Computed values

In the lab, NiTe2 (Pa-3) shows a = 6.374 Å (pyrite, synthesized under high pressure). In the lab, NiTe2 (P-3m1) shows a density of 7.72 g/cm³ (directly measured).
Task: estimate the r²SCAN result for NiTe2 in Pa-3.
Answer: lattice constant a 6.390 Å, density 7.992 g/cm³, mean distance to the nearest neighbour 2.633 Å and mean distance from Ni to its 6 nearest neighbours 2.633 Å

Q: What does SCAN+rVV10 give for InGa4AsN3Sb in Cm?
A: The density of states within about 0.4 eV of the Fermi level is 0.106 states/eV per atom.

Q: What does r²SCAN give for CsRbCaH4 in I4mm?
A: The electron effective mass is 0.77 electron masses.

In the lab, Zn4La (Cmcm) shows a volume of 20.01 Å³/atom (296 K, diffraction).
Task: estimate the MS1 result for Zn4La in I4/mmm.
Answer: volume 18.7 Å³ per atom

Q: What does GGA-PBEsol give for CdTiTeO6 in P312?
A: The theoretical smallest direct gap is 2.350 eV.

Q: What does GGA-PBEsol give for V3WSi2 in Fmm2 (constrained to the Ta3WSi2 lattice) (remark: doubtful)?
A: The phonon-limited resistivity at 300 K is 116.8 μΩ cm.

Q: What does MACE-MPA-0 (machine-learned potential) give for ZrIr2Li in P4/mmm?
A: The bulk modulus is 169 GPa.

Experiment gives TiRu (Pm-3m) a formation enthalpy of -154 kJ/mol (by calorimetry).
Task: estimate the GGA-PBEsol result for TiRu in P4/mmm.
Answer: formation energy -0.76 eV per atom

Task: estimate the GGA-PBEsol result for CdZnSi2Sb4 in I-4.
Answer: volume 28.4 Å³ per atom

Q: What does HSEsol give for Cu3Ag in I4/mmm?
A: The density of states within about 0.2 eV of the Fermi level is 0.226 states/eV per atom and the mean Fermi velocity is 13.87 10⁵ m/s.

Task: estimate the HSE06 result for TiMo6 in R-3m.
Answer: volume 15.4 Å³ per atom

Task: estimate the rev-vdW-DF2 result for Ga2SeS in Cm.
Answer: formation energy -0.58 eV per atom

Task: estimate the r²SCAN result for BiRhF6 in R-3.
Answer: formation energy -2.16 eV per atom

Q: What does MS-B86bl give for TiCrMo in Imma?
A: The density of states within about 0.2 eV of the Fermi level is 0.577 states/eV per atom.

Task: estimate the r²SCAN result for CaScSb in P4/nmm.
Answer: lattice constant a 4.455 Å, lattice constant c 8.217 Å, density 4.210 g/cm³ and mean distance to the nearest neighbour 3.115 Å

Q: What does HSE03 give for La2PdTe in R-3m?
A: The theoretical band gap is 0.00 eV.